Computed values

Within MACE-MPA-0 (machine-learned potential), CaMg(100) [#65] (7.8 Å thick film) is found to have a γ_surf of 0.6 J/m2.

Within DFT-PBEsol, MgIn [#166] is found to have a C33 of 74.99 GPa, a C44 of 27.53 GPa, a Hill-averaged Poisson ratio of 0.315, a speed of sound (longitudinal, polycrystalline) of 3.772 km s⁻¹, a transverse wave speed c_T in a polycrystalline solid of 1.959 km s⁻¹ and an elastic-constant Debye temperature T_D of 229.7 K.

Within rev-vdW-DF2, TaWSSe3 [#156] is found to have a lattice constant a of 3.344 Å and a cell length c of 12.79 Å.

Within WC, the (110) surface of VCo2Al [Fm-3m] (4.0 Å film) is found to have a density of states within about 0.2 eV of the Fermi energy of 1.242 states/eV per atom and a maximum local spin moment of 0.009 μ_B.

Experiment gives InN (P63mc) a volume of 15.39 Å³/atom (diffraction). wurtzite InN [P63mc] was studied in MACE-MPA-0 (machine-learned potential), where its volume per atom equals 16 Å³/atom.

Within r2SCAN+D3(BJ)-ATM, Si substituting for Sb in pyrite-type PtSb2 [Pa-3] (1 in 32) is found to have a density of states within about 0.4 eV of the Fermi energy of 0.151 states/eV per atom.

Within DFT-PBE, a neutral Si vacancy (site 5 of 5) in SnSi5C6 [P3m1] (36-atom cell) (remark: doubtful: the moment doesn't fit the electron count, so bands are partly filled on this k-mesh) is found to have a M_tot per cell of 1.125 μ_B and a maximum local spin moment of 0.167 μ_B.

Within optB88-vdW, a neutral Pt-on-Bi antisite in La3Pt3Bi4 [I-43d] (40-atom cell) is found to have a density of states within about 0.4 eV of the Fermi energy of 0.742 states/eV per atom.

Within DFT-r2SCAN, the point defect In_Sn (next to 4 Sn) in Sn2SiGe3 [#156] (1 out of 12) (remark: doubtful) is found to have a M_tot per cell of 0.000 μ_B and a maximum local spin moment of 0.000 μ_B.

SiSn [#225] was studied in GFN1-xTB (tight binding), where its volume per atom equals 20 Å³/atom.

A two-dimensional (2D) nanosheet of indium monotelluride [#187] (1L) was studied in DFT-PBEsol, where its IP equals 5.5 eV.

MoPt2-type VPt2(001) (16.8 Å thick film) was studied in DFT-r2SCAN, where its calculated band gap equals 0.0 eV.

The point defect Sb_S (site 4 of 4) in ZrSnS4 [#156] (1 out of 16) was studied in DFT-HSE06 (remark: doubtful: the step to a band edge, which was taken from another method's bands, may not hold here), where its calculated gap between the highest occupied and lowest unoccupied levels equals 0.000 eV.

Within DFT-r2SCAN, the neutral point defect In_P (site 6 of 8) in In3Al5P8 [#8] (32 atoms per supercell) is found to have a calculated gap between the highest occupied and lowest unoccupied levels of 0.000 eV.

The point defect Pt_Cr in CrFeO3 [#148] (1 out of 8) was studied in DFT-PBEsol, where its M_tot per cell equals 18 μ_B and its maximum local spin moment equals 3.695 μ_B.

Within DFT-PBE, a (111)-oriented film of copper (thickness ~8 Å, Al replacing the outermost Cu atoms) is found to have an average nearest-neighbor distance ⟨d_NN⟩ of 2.568 Å, a separation of the outermost nuclei along the surface normal of 6.524 Å and a nearest-neighbour separation between a substitutional atom and the host film of 2.642 Å.

The neutral point defect Ge_i in Ge2STe [#6] (32-atom cell, μ_i = μ_i(pure element)) was studied in DFT (LDA), where its defect formation enthalpy ΔH_f equals 1.0 eV.

Within rev-vdW-DF2, C15 HfZn2 [Fd-3m] (remark: doubtful) is found to have a density of states within about 0.4 eV of the Fermi energy of 0.916 states/eV per atom.

When SnF2 (P212121) is measured, the volume is 18.11 Å³/atom (diffraction). Within PET-MAD-S 1.6 (machine-learned potential), gamma-stannous fluoride [#92] is found to have a volume per atom of 18 Å³/atom.

Within PBE+D3(BJ), a sheet of vulcanite (CuTe) [Pmmn] (3 layers) is found to have an energy of cleavage of 0.6 J/m2.

Within DFT (LDA), a two-dimensional (2D) nanosheet of SnGeS2Se2 [#6] (2-layer-thick film) (remark: doubtful: the gap is so narrow that the bands may be crossed or inverted) is found to have a calculated smallest direct gap of 0.260 eV.

Mg4ZnO5 [#12] was studied in DFT-HSE06, where its calculated largest eigenvalue gap in the neighborhood of the Fermi level equals 5.357 eV and its calculated gap between the highest occupied and lowest unoccupied levels equals 5.357 eV.

Within DFT-PBEsol, the neutral point defect Cu_i in ScInO3 [#155] (40 atoms per supercell) is found to have a max. displacement of host atoms of 0.280 Å.

Experiment gives unstrained Cs2O (R-3m) a band gap of 2.0 eV (approximate). anti-CdCl2-type cesium oxide (at a (0001) biaxial strain of +2%) was studied in DFT-HSE06, where its calculated largest eigenvalue gap in the neighborhood of the Fermi level equals 1.855 eV and its calculated gap between the highest occupied and lowest unoccupied levels equals 1.855 eV.

Sn2GeSeTe2 [P3m1] was studied in DFT-PBE, where its C13 equals 20.02 GPa, its C33 equals 35.34 GPa, its C44 equals 19.30 GPa and its Hill-averaged Poisson ratio equals 0.252.

Within DFT-r2SCAN, ullmannite nickel antimony sulfide(001) (6.0 Å thick film) (remark: doubtful: it includes the strain energy of another functional's geometry) is found to have a γ_surf of 0.5 J/m2.

Within SevenNet-0+D3(BJ) (machine-learned potential), Sr2BiNbO6 [I4/m] is found to have a maximum phonon frequency at Γ (simulation cell) of 751.5 1/cm.

Within PET-OMat-S (machine-learned potential), Ga4AlP2As3 [#160] is found to have a lowest Γ-point phonon frequency excluding acoustic modes (imaginary reported as negative) of 45.11 1/cm.

Within DFT-PBEsol, LuLa(11-20) [#187] (8.9 Å thick film) is found to have a work function φ of 3.0 eV.

The (110) surface of zinc-blende SiGe [F-43m] (21.5 Å film, hydrogen-capped) was studied in DFT-PBEsol, where its slab thickness between the outermost non-H nuclei equals 19.58 Å and its d_min (non-H atoms only) equals 2.389 Å.

SnHf3O8(001) [#71] (10.2 Å thick film) was studied in DFT-PBE (remark: doubtful: it includes the strain energy of another functional's geometry), where its γ_surf equals 1.3 J/m2.

A neutral S-on-W antisite in VWS4 [P-6m2] (24-atom cell) was studied in PBE+D3(BJ), where its density of states within about 0.4 eV of the Fermi energy equals 0.424 states/eV per atom, its spin polarisation near the Fermi level equals -14.92 %, its M_tot per cell equals 2.87 μ_B and its maximum local spin moment equals 0.680 μ_B.